Sc2Ge2Se5 [#164] / HSE / calculated band gap Eg 1.26 eV
MnNi4 [#139] / GGA-PBEsol (remark: doubtful) / calculated band gap Eg 0.00 eV
WAs2(1 0 0) slab [#12], 7.9 Å thick film / GGA-PBE / calculated band gap Eg 0.00 eV
In4ScAlAs2N4 [#156] / HSE / calculated band gap Eg 0.00 eV
rock-salt BaTe [Fm-3m] / r²SCAN0 / calculated band gap Eg 3.18 eV
LaMnAs, (100)-cut slab, thickness t ≈ 8 Å (ordered-cell indices), Y substitution at the outermost La sites / GGA-PBE / calculated band gap Eg 0.00 eV
Hf2Zr4CN5 [C2/m] / LDA / calculated band gap Eg 0.00 eV
Mg5ZnO6 [#12] / GGA-PBE / calculated band gap Eg 3.40 eV
In3AlP4 [Amm2] / PBE0@PBE / calculated band gap Eg 2.55 eV [measured: In3AlP4 (alloy, P63mc): band gap 2.05 eV (nanostructure, 300 K, cathodoluminescence)]
Mo2SSe3 [P2/m], sheet, 1 layer / LDA / calculated band gap Eg 1.53 eV
Ga3AlIn2N6 [P31m] / HSE06@PBE / calculated band gap Eg 2.42 eV
Sb4SSe2Te3 [Cm], sheet, 1 layer / r²SCAN+rVV10 / calculated band gap Eg 0.91 eV
spinel CdAl2S4 / PBE0@PBE / calculated band gap Eg 4.22 eV [measured: CdAl2S4 (tetragonal, I-4): band gap 4.2 eV (approximate)]
Bi2Sb2Se3S3 [Cm], sheet, 1 layer / PBE+D3(BJ) / calculated band gap Eg 0.77 eV
Rb2Se3(1 1 0) slab [#36], 6.2 Å thick film / GGA-PBEsol / calculated band gap Eg 1.34 eV
Ga [#64] / MS2 / calculated band gap Eg 0.00 eV [measured: band gap 0 eV (a metal, no gap)]
Bi2Sb2SeTe5, sheet / PBE0@PBE / calculated band gap Eg 1.59 eV
PdNiGe(1 0 0) slab [#129], 7.2 Å thick film / GGA-PBE / calculated band gap Eg 0.00 eV
In2Al2P3As [Amm2] / HSE / calculated band gap Eg 2.05 eV
Bi2Te3 [#166] / PBE+D4 (remark: doubtful: the gap is so narrow that the bands may be crossed or inverted) / calculated band gap Eg 0.05 eV [measured: band gap 0.13 eV (trigonal)]
AuCuSn2(11-20) slab [#164], 8.5 Å thick film / optB86b-vdW / calculated band gap Eg 0.00 eV
half-Heusler MgCuBi / optB88-vdW / calculated band gap Eg 0.00 eV
ScGe2SbS5 [#156], 2D form, number of layers: 1 / PBEsol0 / calculated band gap Eg 1.61 eV
Mg2Zn3Te5 [#160] / GGA-PBEsol / calculated band gap Eg 1.36 eV